Benchmark for monoclinic Nb6C5

### Volume
| source | value | notes |
|---|---|---|
| expt. | 12.00 Å³/atom | diffraction |
| hybrid DFT (HSE06) | 12 Å³/atom | calculated |
| PET-OMAD-S (machine-learned potential) | 11.96 Å³/atom | calculated |
| DFT (LDA) | 11.78 Å³/atom | calculated |
| DFT (r2SCAN) | 12.22 Å³/atom | calculated |
| DFT (PBEsol) | 11.94 Å³/atom | calculated |
| SevenNet-l3i5 (machine-learned potential) | 12.43 Å³/atom | calculated |
| LAK | 12.72 Å³/atom | calculated |
| r²SCAN+rVV10 | 12.15 Å³/atom | calculated |
| MACE-MPA-0 (machine-learned potential) | 12.32 Å³/atom | calculated |
| r²SCAN+SOC | 12.22 Å³/atom | calculated |
| vdW-DF3-opt2 | 12.13 Å³/atom | calculated |
| HISS+SOC | 11.89 Å³/atom | calculated |
| DFT (PBE) | 12.24 Å³/atom | calculated |
| PET-OMat-S (machine-learned potential) | 12.43 Å³/atom | calculated |